Calculated properties

formula & symmetry & system & measured & functional & remark & result \\
\hline
Sn₃Si₅Ge₈ & R3m & Si_Ge⁰ (site 7 of 8), 48-atom cell & - & BEEF-vdW & - & density of states within about 0.4 eV of the Fermi energy 0.064 states/eV per atom \\
TaNiSi & R-3m & (10-11) surface, 6.6 Å film & - & MS-PBEl & doubtful: it includes the strain energy of another functional's geometry & specific surface energy 2.30 J m⁻² \\
Z-phase TaCrN & - & (100) surface, 7.5 Å film & - & PBEsol+DMFT & - & largest screened d-shell local moment in the paramagnetic phase 1.452 μ_B; largest instantaneous d-electron local moment 2.496 μ_B; quasiparticle mass enhancement 1.781 \\
Ca2Mg2CuP3 & P63/mmc & neutral Ca-on-Mg antisite, 48-atom cell & - & HSE06 hybrid DFT & doubtful & theoretical largest eigenvalue gap in the neighborhood of the Fermi level 1.169 eV \\
Sn2SSe3 & P3m1 & - & - & r²SCAN+D3(BJ)-ATM & - & theoretical largest eigenvalue gap in the neighborhood of the Fermi level 0.902 eV; theoretical energy of the lowest unoccupied state relative to the highest occupied state 0.902 eV \\
Nb3Bi & Pm-3n & neutral Nb vacancy, 32-atom cell & - & r2SCAN meta-GGA & - & density of states within about 0.4 eV of the Fermi energy 0.637 states/eV per atom \\
MgRhSb & F-43m & (110) surface, 10.9 Å film & - & r²SCAN+SOC & - & density of states within about 0.2 eV of the Fermi energy 0.662 states/eV per atom \\
Cs₂NaWF₆ & Fm-3m & Rb_Cs, 1 in 6 & - & r2SCAN meta-GGA & - & ΔE_sub -0.01 eV \\
ZrPtNi₂Pd₂ & Imm2 & - & - & DFT (PBEsol) & - & bulk modulus B0 214 GPa \\
Pt₂NiCuAl₆ & Cm & Mn_Pt (next to 8 Al, 2 Cu and 1 Pt), 1 in 6 & - & r2SCAN meta-GGA & - & unit cell dimension a 12.33 Å; unit cell dimension b 4.136 Å; c lattice constant 7.185 Å; mean dopant–neighbour distance over the 11 closest atoms 2.566 Å; volumetric strain based on volume per atom -1.036 % \\
Sc₄SbS₃ & P6₃/mmc & Sb_Sc⁰ (next to 3 S and 3 Sb), 48-atom cell, from the pure elements & - & r2SCAN meta-GGA & doubtful & E_f 3.41 eV \\
Cs2TcF6 & P-3m1 & (11-20) surface, 6.2 Å film & - & HSE06 hybrid DFT & - & theoretical E_gap 0.00 eV \\
V₂Te₃ & - & Bi_Te (site 1 of 3) in a sheet, 16.7% Bi & - & r2SCAN meta-GGA & doubtful & vacuum work function 4.58 eV \\
LaYMn4Si4 & P4/mmm & Zn substituting for Mn, 1 in 12 & - & r2SCAN meta-GGA & doubtful: the cells may be in different spin or electronic states, so their differences needn't come from the stated change & unit cell dimension a 4.111 Å; c lattice constant 10.55 Å; mean dopant–neighbour distance over the 4 closest atoms 2.526 Å; volumetric strain based on volume per atom 7.273 % \\
tetragonal LaVO₄ & - & - & LaVO4 (P21/c): optical gap 3.4 eV (roughly, from a Tauc plot that assumes an indirect gap, at room temperature, by diffuse reflectance, on a polycrystal) & DD-r²SCANH & - & theoretical largest eigenvalue gap in the neighborhood of the Fermi level 5.448 eV; theoretical energy of the lowest unoccupied state relative to the highest occupied state 5.448 eV \\
rhombohedral perovskite BiAlO₃ & - & Sb_Bi, 25% Sb & - & HSE06 hybrid DFT & - & unit cell dimension a 5.377 Å; c lattice constant 13.50 Å; mean dopant–neighbour distance over the 6 closest atoms 2.415 Å; volumetric strain based on volume per atom 1.305 % \\
BaAl4Se7 & Pc & neutral Se vacancy (site 4 of 7), 24-atom cell & - & DFT (PBEsol) & - & theoretical largest eigenvalue gap in the neighborhood of the Fermi level 1.937 eV; theoretical energy of the lowest unoccupied state relative to the highest occupied state 1.937 eV \\
Mn₃WO₆ & R3 & - & - & GW (G0W0 from r²SCAN) & - & theoretical largest eigenvalue gap in the neighborhood of the Fermi level 3.047 eV; theoretical energy of the lowest unoccupied state relative to the highest occupied state 3.047 eV \\
MgNiO₂ & Pmmm & - & - & DFT (PBEsol) & - & theoretical largest eigenvalue gap in the neighborhood of the Fermi level 0.769 eV; theoretical energy of the lowest unoccupied state relative to the highest occupied state 0.769 eV \\
CuAgV₂O₆ & Immm & - & - & PET-MAD-S 1.6 (machine-learned potential) & - & shear modulus (VRH average) 103.5 GPa; E_Hill 269.7 GPa; frequency of the highest optical mode at Γ in the computed cell 696.7 1/cm; Hill-averaged Poisson ratio 0.303; longitudinal wave speed cL in a polycrystal 7.636 km s⁻¹; speed of sound (shear waves, polycrystal) 4.061 km s⁻¹ \\
BaTiS₄ & C2/c & (001) surface, 8.3 Å film & - & DFT (PBEsol) & - & ionization potential 5.13 eV \\
CoCN₂ & P6₃/mmc & C_N⁰, 32-atom cell, from the pure elements & - & DFT (PBEsol) & doubtful & E_f 1.10 eV \\
Ga₂Al₃P₃Sb₂ & Imm2 & V_Sb⁰, 30-atom cell, from the pure elements & - & HSE06 hybrid DFT & doubtful: it includes the strain energy of another functional's geometry & E_f 3.35 eV \\
K₃CrH₆ & Fm-3m & - & - & DFT (PBEsol) & - & effective mass of electrons 0.81 m_e \\